Ta5GeB2 (I4/mcm): calculated and measured properties

### Debye temperature
| source | value | notes |
|---|---|---|
| r2SCAN meta-GGA | 461 K | calculated |
| lab | 348 K | calorimetric, low-temperature heat capacity |

### Lattice constant a
| source | value | notes |
|---|---|---|
| r2SCAN meta-GGA | 6.247 Å | calculated |
| lab | 6.239 Å | - |

### Lattice constant c
| source | value | notes |
|---|---|---|
| r2SCAN meta-GGA | 11.61 Å | calculated |
| lab | 11.578 Å | - |